DFT results

- zincblende HgSe (F-43m), +2% biaxial strain parallel to (110), zero out-of-plane strain: PBEsol+D3 (remark: without LO-TO splitting) highest-frequency Γ mode without LO–TO splitting 127 cm-1; vs lab value: unstrained HgSe (F-43m): highest zone-centre phonon 132 cm⁻¹ (far-infrared reflectivity)
- L12 TiRh3, uniaxially strained by +3% along [111], zero transverse strain: PET-MAD-S 1.6 (machine-learned potential) (remark: without LO-TO splitting) highest-frequency Γ mode without LO–TO splitting 222 cm-1